First-principles data

Within DFT-PBEsol, B3P2N [Cmc2_1] is found to have a unit cell dimension a of 8.963 Å, a b-axis length of 5.145 Å and a cell parameter along the c axis of 4.911 Å. In experiments on NaSnN (P63mc), a = 3.331, c = 10.892 Å (220 K, diffraction). Within DFT-r2SCAN, NaSnN [P63mc] is found to have a unit cell dimension a of 3.333 Å and a cell parameter along the c axis of 10.86 Å. Within DFT-PBEsol, substitutional Y on the Zr site (site 1 of 2) in ordered Hf0.25Zr0.75O2 [Pmm2] (1 in 6) is found to have a unit cell dimension a of 3.612 Å, a b-axis length of 7.244 Å, a cell parameter along the c axis of 5.159 Å, a mean distance between the dopant and its 4 nearest neighbours of 2.239 Å and a change in average atomic volume of 2.091 %. Substitutional O on the C site in rock-salt tantalum(IV) carbide (1 in 16) was studied in DFT-PBEsol, where its unit cell dimension a equals 4.445 Å, its mean distance between the dopant and its 6 nearest neighbours equals 2.364 Å and its change in average atomic volume equals 0.380 %. Within DFT-r2SCAN, substitutional Al on the Mg site (site 2 of 2) in MgZn2Te3 [Cm] (25% Al) is found to have a unit cell dimension a of 16.27 Å, a b-axis length of 4.454 Å, a cell parameter along the c axis of 10.40 Å, a mean distance between the dopant and its 4 nearest neighbours of 2.674 Å and a change in average atomic volume of -0.443 %. ordered Si0.5Ge2.5N4 [Pm] was studied in DFT-PBE, where its unit cell dimension a equals 8.034 Å, its b-axis length equals 3.078 Å and its cell parameter along the c axis equals 8.049 Å. ordered InTe0.5Se0.5 [P6_3mc] was studied in r2SCAN+D3(BJ), where its unit cell dimension a equals 4.171 Å and its cell parameter along the c axis equals 17.52 Å. Within DFT-r2SCAN, substitutional W on the Ta site in CuTaS3 [Pnma] (1 in 8) is found to have a unit cell dimension a of 9.585 Å, a b-axis length of 3.484 Å, a cell parameter along the c axis of 11.85 Å, a mean distance between the dopant and its 8 nearest neighbours of 2.528 Å and a change in average atomic volume of -0.829 %. Within r2SCAN+rVV10, substitutional C on the N site (site 2 of 7) in Al4B4N7As [Pm] (14.3% C) is found to have a unit cell dimension a of 7.189 Å, a b-axis length of 2.801 Å, a cell parameter along the c axis of 9.910 Å, a mean dopant–nearest-neighbour distance of 1.506 Å and a change in average atomic volume of 1.051 %. Ge3Si3N8 [R3] was studied in DFT-PBEsol, where its unit cell dimension a equals 9.373 Å and its cell parameter along the c axis equals 11.51 Å. Within r2SCAN+D3(BJ), substitutional Se on the S site in β-gallium monosulfide [P6_3/mmc] (1 in 16) is found to have a unit cell dimension a of 3.587 Å, a mean distance between the dopant and its 3 nearest neighbours of 2.425 Å and a change in average atomic volume of 0.846 %. Within DFT-PBEsol, VPtNi [Imm2] is found to have a unit cell dimension a of 2.652 Å, a b-axis length of 3.616 Å, a cell parameter along the c axis of 7.914 Å, a density ρ of 13.33 g/cm³, an average nearest-neighbor distance of 2.575 Å and a shortest interatomic contact of 2.564 Å. Substitutional Ag on the Ge site in rhombohedral cesium tribromogermanate [R3m] (1 in 7) was studied in DFT-PBEsol, where its unit cell dimension a equals 7.704 Å, its cell parameter along the c axis equals 9.439 Å, its mean distance between the dopant and its 6 nearest neighbours equals 2.772 Å and its change in average atomic volume equals -2.869 %. Within DFT-r2SCAN, substitutional Si on the Al site in B1 aluminium arsenide (1 in 16) is found to have a unit cell dimension a of 5.254 Å, a mean distance between the dopant and its 6 nearest neighbours of 2.586 Å and a change in average atomic volume of -0.293 %. Within DFT-PBE, Mo substituting for Fe (site 1 of 2) in Fe2CoNiB4 [Pm] (1 in 8) is found to have a unit cell dimension a of 4.036 Å, a b-axis length of 2.992 Å, a cell parameter along the c axis of 5.358 Å, a mean distance between the dopant and its 7 nearest neighbours of 2.234 Å and a change in average atomic volume of 2.543 %. In substituting for Ga in CuAu-ordered Ga2SbAs [P-4m2] (1 in 16) was studied in DFT-PBE, where its unit cell dimension a equals 4.250 Å, its cell parameter along the c axis equals 6.022 Å, its mean distance between the dopant and its 4 nearest neighbours equals 2.735 Å and its change in average atomic volume equals 1.357 %. Within DFT-PBE, substitutional Sb on the Cd site (site 2 of 2) in CdAlGaS4 [P2] (1 in 4) is found to have a unit cell dimension a of 5.816 Å, a b-axis length of 9.977 Å, a cell parameter along the c axis of 5.818 Å, a mean distance between the dopant and its 4 nearest neighbours of 2.715 Å and a change in average atomic volume of 3.005 %. Within DFT (LDA), InGaAl2N4 [P-42m] is found to have a unit cell dimension a of 4.525 Å and a cell parameter along the c axis of 4.508 Å. KNaTiF6 [F-43m] was studied in DFT-PBE, where its unit cell dimension a equals 8.415 Å. Hf4CP4 [I4/mmm] was studied in DFT-PBEsol, where its unit cell dimension a equals 4.555 Å, its cell parameter along the c axis equals 20.22 Å, its density ρ equals 6.729 g/cm³, its average nearest-neighbor distance equals 2.426 Å and its shortest interatomic contact equals 2.277 Å. Within DFT-r2SCAN, substitutional Sn on the In site in rock-salt indium monophosphide (1 in 16) is found to have a unit cell dimension a of 5.496 Å, a mean distance between the dopant and its 6 nearest neighbours of 2.719 Å and a change in average atomic volume of 0.101 %. Substitutional Na on the Sr site in SrAg2AlSb [I4mm] (1 in 5) was studied in DFT (LDA), where its unit cell dimension a equals 4.441 Å, its cell parameter along the c axis equals 11.23 Å, its mean distance between the dopant and its 16 nearest neighbours equals 3.499 Å and its change in average atomic volume equals -0.628 %. TiMoGe2Si2 [C2] was studied in DFT-r2SCAN, where its unit cell dimension a equals 4.767 Å, its b-axis length equals 8.534 Å, its cell parameter along the c axis equals 4.921 Å, its density ρ equals 6.537 g/cm³, its average nearest-neighbor distance equals 2.542 Å and its mean bond length at the Mo site for 14-fold coordination equals 2.873 Å. Within DFT-PBEsol, substitutional N on the O site (site 3 of 4) in ScInSi2O7 [C2] (14.3% N) is found to have a unit cell dimension a of 6.616 Å, a b-axis length of 8.648 Å, a cell parameter along the c axis of 4.781 Å, a mean distance between the dopant and its 2 nearest neighbours of 1.680 Å and a change in average atomic volume of 1.836 %.